First-principles data

When CaMgAu₅ [No. 119] is calculated with PBEsol + SOC, the unscreened plasma frequency is 4.6 eV, the Fermi velocity v_F (rms) is 0.66 ×10⁶ m/s, the ħω_ln is 8.7 meV, the Allen–Dynes root-mean-square phonon frequency ω_2 is 12 meV, the EPC constant λ × second moment of the phonon energy ⟨ω²⟩ is 46 meV² and the λ-weighted median phonon energy is 8.4 meV.
We ran DFT-r2SCAN on Ti₅Al₂C₃ MAX phase and found that its a-axis plasma energy is 4.1 eV and its plasma frequency ω_p along c is 1.5 eV.
We ran DFT-r2SCAN on LaPd₂Al₃ [No. 191] and found that its unscreened plasma frequency is 5.6 eV, its Fermi velocity v_F (rms) is 0.71 ×10⁶ m/s, its spin-summed density of states at the Fermi energy is 0.43 per eV per atom, its electron–phonon coupling constant λ is 0.43, its transport electron-phonon coupling constant is 0.44 and its median phonon energy weighted by α_tr²F(ω)/ω is 13 meV.
When Pb (lead) [No. 225] is calculated with PBEsol + SOC, the unscreened plasma frequency is 8.8 eV, the Fermi velocity v_F (rms) is 1.30 ×10⁶ m/s, the spin-summed density of states at the Fermi energy is 0.53 per eV per atom, the electron–phonon coupling constant λ is 1.57, the transport electron-phonon coupling constant is 1.44 and the median phonon energy weighted by α_tr²F(ω)/ω is 4.6 meV. Experimentally, it has a plasma energy of 7.36 eV (from a Drude fit to permittivity) and an electron–phonon coupling constant of 1.55 (inversion of superconducting tunnelling spectra).
When 1T-nickel ditelluride is calculated with DFT-r2SCAN, the unscreened plasma frequency is 4.7 eV, the Fermi velocity v_F (rms) is 0.63 ×10⁶ m/s, the spin-summed density of states at the Fermi energy is 0.49 per eV per atom, the electron–phonon coupling constant λ is 0.47, the transport electron-phonon coupling constant is 0.49 and the median phonon energy weighted by α_tr²F(ω)/ω is 11 meV.
We ran PBEsol + SOC on TaMoC [No. 129] and found that its unscreened plasma frequency is 5.9 eV, its Fermi velocity v_F (rms) is 0.51 ×10⁶ m/s, its spin-summed density of states at the Fermi energy is 0.63 per eV per atom, its electron–phonon coupling constant λ is 0.92, its transport electron-phonon coupling constant is 0.99 and its median phonon energy weighted by α_tr²F(ω)/ω is 18 meV.
When YRhSn [No. 189] is calculated with PBEsol + SOC, the unscreened plasma frequency is 3.2 eV, the Fermi velocity v_F (rms) is 0.36 ×10⁶ m/s, the spin-summed density of states at the Fermi energy is 0.61 per eV per atom, the electron–phonon coupling constant λ is 0.56, the transport electron-phonon coupling constant is 0.72 and the median phonon energy weighted by α_tr²F(ω)/ω is 6.5 meV.
We ran DFT-r2SCAN on Sr₂Pd₃CuGe₄ [No. 115] and found that its unscreened plasma frequency is 4.9 eV, its Fermi velocity v_F (rms) is 0.60 ×10⁶ m/s, its ħω_ln is 9.6 meV, its Allen–Dynes root-mean-square phonon frequency ω_2 is 13 meV, its EPC constant λ × second moment of the phonon energy ⟨ω²⟩ is 120 meV² and its λ-weighted median phonon energy is 8.7 meV.